Calculated properties

CaSn2Bi2 (space group R-3m) / SOGGA (remark: doubtful: it includes the strain energy of another functional's geometry) / heat of formation: -0.29 eV/atom
LaCoNiGa5 (space group Imm2) / PBEsol / heat of formation: -0.53 eV/atom
MgHg2Te3 (space group Cc) / HSE06 / heat of formation: -0.53 eV/atom
PdAu2 (space group R-3m) / PET-MAD-S 1.6 (machine-learned potential) / heat of formation: -0.03 eV/atom
Mg4NiCu (space group P4/mcc) / r2SCAN / heat of formation: -0.10 eV/atom
Sr5Pb3O8 (space group Imm2) / r²SCAN+rVV10 / heat of formation: -2.38 eV/atom
TaNb3Pt5 (space group Imm2) / PBEsol / heat of formation: -0.51 eV/atom
CuSnSb (space group P3m1) / PBEsol / heat of formation: 0.05 eV/atom
ZnMoN2 (space group P63mc) / PBEsol / heat of formation: -0.44 eV/atom
Sr2MgGa2As4 (space group C2/m) / HSE06 (remark: doubtful: it includes the strain energy of another functional's geometry) / heat of formation: -0.81 eV/atom
zinc perrhenate (space group P-3m1), sheet, 1 layer / r²SCAN+D3(BJ) / heat of formation: -1.59 eV/atom
Cs2Rb2AgAuP2 (space group C2) / r2SCAN / heat of formation: -0.49 eV/atom
Ni3Ti-type TiPd3 / PBEsol / heat of formation: -0.68 eV/atom; vs expt.: formation enthalpy = -260 kJ/mol
Sc3MnAl3Si2 (space group P-62m) / r2SCAN (remark: not the ground state) / heat of formation: -0.64 eV/atom
Ta2Co3Ni3Al4 (space group I4/mmm) / PBEsol / heat of formation: -0.49 eV/atom
Sc3Pd12In (space group P4/mmm) / TM (remark: doubtful: it includes the strain energy of another functional's geometry) / heat of formation: -0.72 eV/atom